At the PBE level, L12 FePt3 [Pm-3m] shows a mean atomic volume of 15 Å3/atom. When FePt3 (Pm-3m) is measured, the volume is 14.42 Å³/atom (diffraction). At the rev-vdW-DF2 level, diamond cubic elemental silicon (remark: the same as without the splitting, since it has no polar mode) shows a highest Γ phonon frequency (with NAC) of 506 1/cm. In experiments on Si (Fd-3m), the zone-centre LO phonon is 520 cm⁻¹ (Raman scattering). At the optB88-vdW level, Na3Li(SO4)2·6H2O [No. 161] shows an elastic tensor component C33 of 59.8 GPa, an elastic tensor component C44 of 15.1 GPa and an elastic tensor component C66 of 17.8 GPa. According to r2SCANh, Cr2O3 [R-3c] has an elastic tensor component C33 of 372 GPa, an elastic tensor component C44 of 163 GPa and an elastic tensor component C66 of 114 GPa. Experimentally, Cr2O3 (R-3c) has a C33 of 362 GPa (single crystal) and a C44 of 159 GPa (single crystal). At the PBE+D3 level, penroseite (nickel diselenide) (remark: D3 may have made this false) shows a unit cell dimension a of 5.854 Å. In the lab, it shows a = 5.991 Å (penroseite). According to r2SCAN, SrNa2GeS4 [No. 161] has an E_form of -1.4 eV/atom. According to optB86b-vdW, cubic sodium chlorate has an isotropic modulus of rigidity of 15.8 GPa, an isotropic Young's modulus of 40.3 GPa, a Poisson's ratio of a randomly oriented polycrystal of 0.276, an elastic tensor component C11 of 58.1 GPa, an elastic tensor component C12 of 15.9 GPa and an elastic tensor component C13 of 15.9 GPa. As measured, it has a shear modulus of 13.56 GPa (cubic, 298 K, Hill average of single-crystal constants, resonance), a Poisson's ratio of 0.271 (cubic, 298 K, Hill average of single-crystal constants, ultrasonic pulse), a C11 of 50.9 GPa (cubic, single crystal) and a C12 of 14.2 GPa (cubic, single crystal, 298 K). At the HSEsol level, zircon terbium orthovanadate (remark: 4f levels left out) shows a calculated band gap E_g of 4.6 eV. According to PBE, orthorhombic dinickel silicide has a unit cell dimension a of 5.019 Å, a unit-cell edge length b of 3.733 Å and a c-axis lattice parameter of 7.074 Å. Experiment gives Ni2Si (Pnma) a = 7.061, b = 4.992, c = 3.741 Å (orthorhombic Co2Si-type, 300 K, Pbnm setting, powder x-ray diffraction, on the paper's own axes). At the optB86b-vdW level, niobium(III) nitride [No. 225] shows an E_form of -1.2 eV/atom. As measured, NbN (hexagonal) has a formation enthalpy of -55.9 kcal/mol, or -1.21 eV/atom (298 K). According to PBEsol, CrNaSi2O6 [No. 15] (remark: in its own antiferromagnetic order) has a net magnetic moment μ of 0.0 Bohr magnetons per atom. At the HSE06 level, lawrencite (iron dichloride) (r2SCAN-D4 optimized structure) (remark: on the structure from r²SCAN+D4) shows an optical permittivity ε_opt of 3.35.